Formula, Theory, Calculated least direct gap [eV], experiment
antipolar orthorhombic O2Zr, HSE06, 5.52, "O2Zr (monoclinic, P21/c): smallest direct gap = 5.3 eV (electron energy loss spectroscopy)"